{"formula": "Heusler AlCu2Sc", "xc": "DFT (r2SCAN)", "remark": "without LO-TO splitting", "highest zone-center phonon [cm⁻¹]": 291}
{"formula": "trigonal ordered Hg0.25Zn0.75Se", "sg": "P3m1, #156", "xc": "Stillinger-Weber (force field)", "lowest optical phonon at the zone centre (negative if imaginary) [cm⁻¹]": 39.03}
{"formula": "MgPb3Sn2Se6", "sg": "P3m1", "xc": "DFT-PBEsol", "formation energy [eV per atom]": -0.61}
{"formula": "vacancy-ordered double perovskite rubidium hexachlorostannate", "case": "+1% axial strain in the [001] direction", "xc": "evGW0@r²SCAN", "calculated band gap [eV]": 5.75, "measured": "unstrained Rb2SnCl6 (Fm-3m): optical gap = 4.42 eV (powder, diffuse reflectance)"}
{"formula": "tetragonal Li2NaTaS4 (lithium sodium tantalum sulfide)", "sg": "P-42m, #111", "xc": "DFT-PBEsol", "lowest optical phonon at the zone centre (negative if imaginary) [cm⁻¹]": 60.59, "mean electronic relative permittivity": 2.761, "long-wavelength refractive index (mean over directions)": 1.662, "birefringence (extraordinary less ordinary index)": -0.102}
{"formula": "monoclinic Lu2YLa3Se3S3", "sg": "Cm, #8", "xc": "r²SCAN+SOC", "volume [Å³ per atom]": 24.0}
{"formula": "rhombohedral intermetallic La4Zn3Ga", "sg": "R-3m, #166", "xc": "vdW-DF3-opt2", "calculated band gap [eV]": 0.00}
{"formula": "monoclinic ordered In1.5Al0.5NSb", "sg": "Pm, #6", "xc": "DFT-PBEsol", "volume [Å³ per atom]": 20.1}